DFT results

Task: estimate the WC result for B2 RuGa (space group Pm-3m) (remark: without LO-TO splitting).
Answer: top optical phonon 218 cm-1

Task: estimate the PET-MAD-S 1.6+D3(BJ) (machine-learned potential) result for Bi₂Sb₂Se₃Te₃ (space group #8) (at a pressure of 1.5 GPa) (remark: without LO-TO splitting).
Answer: top optical phonon 194 cm-1

Task: estimate the PET-MAD-S 1.6 (machine-learned potential) result for Al₄P₂AsSb (space group #8) (remark: without LO-TO splitting).
Answer: top optical phonon 410 cm-1

Q: What does DFT-PBEsol give for Mg₂BVO₆ (space group #146) (remark: without LO-TO splitting)?
A: The top optical phonon is 1127 cm-1.

Task: estimate the PBEsol+D3 result for Al₂NP (space group #8) (remark: without LO-TO splitting).
Answer: top optical phonon 643 cm-1

Task: estimate the GFN1-xTB (tight binding) result for SnSi₃Ge₄ (space group #25) (ε_biax = +2% in the (001) plane, all other strains zero) (remark: without LO-TO splitting).
Answer: top optical phonon 316 cm-1

Task: estimate the DFT-PBEsol result for NiAs-type ScTe (+2% biaxial strain parallel to (0001)) (remark: without LO-TO splitting).
Answer: top optical phonon 222 cm-1

Task: estimate the DFT (LDA) result for Ba₃P (space group #193) (at a pressure of 4 GPa) (remark: without LO-TO splitting).
Answer: top optical phonon 278 cm-1

Task: estimate the MACE-MPA-0 (machine-learned potential) result for TiO₂-II (uniaxially strained by +1.6% along [001]) (remark: without LO-TO splitting).
Answer: top optical phonon 789 cm-1
When unstrained TiO2 (P42/mnm) is measured, the highest zone-centre phonon is 828 cm⁻¹ (300 K, polarised Raman).

Q: What does DFT-PBE give for Nb2CrSi6 (space group C222) (remark: without LO-TO splitting)?
A: The top optical phonon is 434 cm-1.

Q: What does MACE-MPA-0 (machine-learned potential) give for Y₄Bi₃Sb (space group #221) (under +4.5% shear between [110] and [001]) (remark: without LO-TO splitting)?
A: The top optical phonon is 149 cm-1.

Q: What does rigid-ion Morse (force field) give for SnGeO4 (space group Cmmm) (+2.4% uniaxial strain along [010]) (remark: without LO-TO splitting)?
A: The top optical phonon is 894 cm-1.

Task: estimate the MACE-MPA-0 (machine-learned potential) result for KNaGa₂Te₄ (space group #97) (uniaxially strained by +2% along [110], zero transverse strain) (remark: without LO-TO splitting).
Answer: top optical phonon 206 cm-1

Q: What does DFT-PBE give for TiSiC₂ (space group #186) (remark: without LO-TO splitting)?
A: The top optical phonon is 783 cm-1.

Q: What does GFN1-xTB (tight binding) give for rock salt InN (remark: without LO-TO splitting)?
A: The top optical phonon is 257 cm-1.
When InN (F-43m) is measured, the highest zone-centre phonon is 457 cm⁻¹ (film, Raman scattering).

Q: What does optB88-vdW give for hexagonal close-packed Ag (remark: without LO-TO splitting)?
A: The top optical phonon is 181 cm-1.

Task: estimate the PET-OMAD-S (machine-learned potential) result for AlGa₃N₄ (space group #156) (uniaxially strained by -0.75% along [112̄0]) (remark: without LO-TO splitting).
Answer: top optical phonon 749 cm-1

Q: What does SevenNet-0 (machine-learned potential) give for KYF₄ (space group #166) (remark: without LO-TO splitting)?
A: The top optical phonon is 427 cm-1.

Q: What does PET-OMAD-S (machine-learned potential) give for hexagonal CdSe (+1.6% biaxial strain parallel to (112̄0)) (remark: without LO-TO splitting)?
A: The top optical phonon is 177 cm-1.

Q: What does DFT-PBE give for a freestanding sheet of NbReS₄ (+4.8% in-plane biaxial strain) (remark: without LO-TO splitting)?
A: The top optical phonon is 409 cm-1.

Q: What does DFT-PBE give for AlGaAs2 (space group P3m1) (on the lattice of AlGaP2) (remark: without LO-TO splitting)?
A: The top optical phonon is 411 cm-1.

Q: What does DFT-r2SCAN give for Hf₂TiO₆ (space group #71) (remark: without LO-TO splitting)?
A: The top optical phonon is 690 cm-1.

Task: estimate the DFT-PBEsol result for NbMo (space group Pm-3m) (remark: without LO-TO splitting).
Answer: top optical phonon 258 cm-1

Task: estimate the DFT-PBEsol result for CdZnSe₂ (space group #160) (+3% biaxial strain parallel to (0001)) (remark: without LO-TO splitting).
Answer: top optical phonon 208 cm-1